DFT (r2SCAN) gives NaLiCdTiO4 in I-4 (+1.5% biaxial strain in the (001) plane) a V/N of 13.3 Å³ per atom. DFT (r2SCAN) gives Nb in Fd-3m a bulk modulus B0 of 178 GPa. As measured, Nb (Im-3m) has a bulk modulus of 170 GPa. DFT (r2SCAN) gives IrRh in R-3m a V/N of 14.0 Å³ per atom. DFT-LDA predicts that Ti8CuAgZn2 in I4/mmm has a D(E) averaged from about 0.4 eV below to about 0.4 eV above EF of 0.887 states/eV per atom.